Simulation summary

When Ca3As2P (space group P-62m) is calculated with HSE06, the volume is 26 Å³/atom.

We ran WC on GaMoTi2 (space group P4/mmm) and found that its volume is 16 Å³/atom.

When SnZnPb3Te5 (space group R3m) is calculated with PET-OMAD-S (machine-learned potential), the volume is 31 Å³/atom.

We ran LDA on NaCaScF6 (space group P3) and found that its volume is 11 Å³/atom.

When AlAg2 (space group Cmc2_1) is calculated with HSE06, the volume is 17 Å³/atom.

When Ga3ZrHf2 (space group Cmmm) (+2.25% biaxial strain in the (001) plane) is calculated with r2SCAN, the volume is 19 Å³/atom.

When zinc-blende InP (space group F-43m) is calculated with TPSS, the volume is 26 Å³/atom. Experimentally, InP (F-43m) has a volume of 25.27 Å³/atom (diffraction).

When ScYSe2 (space group R3m) is calculated with r2SCAN, the volume is 22 Å³/atom.

When ordered Mg0.5Zn0.5S0.75Te0.25 (space group Amm2) (-2.4% uniaxial strain along [010]) is calculated with r2SCAN, the volume is 23 Å³/atom.

When Zn2ZrSc (space group P4/mmm) is calculated with r2SCAN+SOC, the volume is 18 Å³/atom.

We ran PBEsol on Ta2BaF6 (space group P-31m) and found that its volume is 15 Å³/atom.

We ran r2SCAN on PdLaSi (space group P-6m2) and found that its volume is 23 Å³/atom.